## orthorhombic MoCr3B4 [Amm2], substitutional tungsten on the chromium site (WCr) (site 2 of 2), 16.7% W substitution
GGA-PBE results
density of electronic states g(E) within roughly 0.4 eV on either side of the Fermi level: 0.605 states/eV per atom

## β-tin Si [I41/amd]
WC results
density of electronic states g(E) within roughly 0.4 eV on either side of the Fermi level: 0.351 states/eV per atom

## rutile iridium(IV) oxide, neutral carbon in an interstitial position (C_{i}), periodic cell with 24 atoms
GGA-PBE results
density of electronic states g(E) within roughly 0.4 eV on either side of the Fermi level: 0.492 states/eV per atom

## monoclinic NbMo3S4Se4 [Pm]
rev-vdW-DF2 results
density of electronic states g(E) within roughly 0.4 eV on either side of the Fermi level: 0.335 states/eV per atom

## Ga2NP [R3m], S substituting for P, 1 in 7
GGA-PBE results
density of electronic states g(E) within roughly 0.4 eV on either side of the Fermi level: 0.080 states/eV per atom

## NbW3S8 [Pmm2]
r2SCAN+D3(BJ) results
density of electronic states g(E) within roughly 0.4 eV on either side of the Fermi level: 0.212 states/eV per atom

## hexagonal CaCu5 [P6/mmm], neutral native copper interstitial (Cu_{i}), periodic cell with 36 atoms
GGA-PBE results
density of electronic states g(E) within roughly 0.4 eV on either side of the Fermi level: 0.403 states/eV per atom

## hexagonal Laves phase TaFe2, substitutional ruthenium on the iron site (RuFe) (site 2 of 2), 4.17% Ru substitution
GGA-PBEsol results
remark: doubtful
density of electronic states g(E) within roughly 0.4 eV on either side of the Fermi level: 1.262 states/eV per atom
electron spin polarization in an energy window around EF: -0.79 %
net μ_spin per cell: 5.758 Bohr magnetons
maximum local spin moment: 0.869 Bohr magnetons

## MoNiCuAl [Pmmm]
GGA-PBEsol results
density of electronic states g(E) within roughly 0.4 eV on either side of the Fermi level: 0.959 states/eV per atom

## tetragonal ordered Hf0.5Ti0.5N [P4/mmm], neutral hafnium-on-titanium antisite (HfTi), 32-atom simulation cell, +2% equibiaxial strain parallel to (001)
GGA-PBEsol results
density of electronic states g(E) within roughly 0.4 eV on either side of the Fermi level: 0.380 states/eV per atom

## HfVH4 [R-3m], neutral H vacancy (10-fold site), 24-atom cell
GGA-PBE results
density of electronic states g(E) within roughly 0.4 eV on either side of the Fermi level: 0.499 states/eV per atom
electron spin polarization in an energy window around EF: 8.89 %
net μ_spin per cell: 3.973 Bohr magnetons
maximum local spin moment: 0.952 Bohr magnetons

## trigonal HfTeSe [P3m1]
LAK results
density of electronic states g(E) within roughly 0.4 eV on either side of the Fermi level: 0.143 states/eV per atom

## monoclinic VCo4Ni3Si4 [Pm], neutral silicon-on-nickel antisite (Si_{Ni}) (site 3 of 3), periodic cell with 24 atoms
WC results
density of electronic states g(E) within roughly 0.4 eV on either side of the Fermi level: 0.752 states/eV per atom

## Ga4Al2N5P [P3m1], neutral N vacancy (site 3 of 5), 36-atom cell
GGA-PBE results
density of electronic states g(E) within roughly 0.4 eV on either side of the Fermi level: 0.110 states/eV per atom

## TiMo3 [Pm-3n], Ta substituting for Mo, 1 in 24
GGA-PBEsol results
density of electronic states g(E) within roughly 0.4 eV on either side of the Fermi level: 0.895 states/eV per atom

## monoclinic CuAl3 [C2/m], substitutional silicon on the aluminum site (SiAl) (next to 8 Al and 4 Cu), on 1 of 27 sublattice sites
GGA-PBEsol results
density of electronic states g(E) within roughly 0.4 eV on either side of the Fermi level: 0.337 states/eV per atom

## rock-salt HfN [Fm-3m]
PW91 results
density of electronic states g(E) within roughly 0.4 eV on either side of the Fermi level: 0.294 states/eV per atom

## L12 Fe3Ga [Pm-3m]
AM05 results
density of electronic states g(E) within roughly 0.4 eV on either side of the Fermi level: 0.612 states/eV per atom
electron spin polarization in an energy window around EF: -32.94 %
maximum local spin moment: 2.348 Bohr magnetons
experiment: Fe3Ga (Fm-3m): ordered moment 2.5 μB (for Fe)

## rhombohedral Hf3Nb2C5 [R-3m], substitutional scandium on the hafnium site (ScHf) (site 1 of 2), 11.1% Sc substitution
r2SCAN meta-GGA results
density of electronic states g(E) within roughly 0.4 eV on either side of the Fermi level: 0.262 states/eV per atom

## hexagonal SrCu5 [P6/mmm], neutral missing copper atom (VCu) (6-fold site), 36-atom simulation cell, +3% equibiaxial strain parallel to (0001)
GGA-PBE results
density of electronic states g(E) within roughly 0.4 eV on either side of the Fermi level: 0.403 states/eV per atom

## cubic Ir3In [Pm-3m]
r2SCAN meta-GGA results
density of electronic states g(E) within roughly 0.4 eV on either side of the Fermi level: 0.942 states/eV per atom

## cubic CaTaFe4 [F-43m], substitutional hafnium on the tantalum site (HfTa), on 1 of 4 sublattice sites
rSCAN results
density of electronic states g(E) within roughly 0.4 eV on either side of the Fermi level: 0.527 states/eV per atom
electron spin polarization in an energy window around EF: -19.37 %
net μ_spin per cell: 27.41 Bohr magnetons
maximum local spin moment: 2.255 Bohr magnetons

## Sn [P63/mmc], P substituting for Sn (site 1 of 2), 12.5% P
GGA-PBEsol results
remark: doubtful
density of electronic states g(E) within roughly 0.4 eV on either side of the Fermi level: 0.216 states/eV per atom

## orthorhombic ordered Cd2.5Zn0.5PBi [Cmmm]
GGA-PBEsol results
density of electronic states g(E) within roughly 0.4 eV on either side of the Fermi level: 0.174 states/eV per atom